We ran PBE on the (010) surface of CuSe2 [Pnnm] (15.3 Å film) and found that its work function is 4.92 eV.
We ran PBEsol on the titanium nitride (001) surface (12.7 Å thick film) and found that its work function is 3.02 eV. As measured, TiN (Fm-3m) has a work function of 3.74 eV.
We ran PW91 on the (100) surface of PdSe2 [Pa-3] (12.4 Å film) and found that its work function is 4.98 eV. In the lab, PdSe2 (puckered pentagonal layered, Pbca) shows a work function of 4.88 eV (film, 20 layers, Kelvin probe force microscopy).
We ran vdW-DF-C09 on the (100) surface of PtNiGe [Pmmn] (5.6 Å film) and found that its work function is 4.88 eV.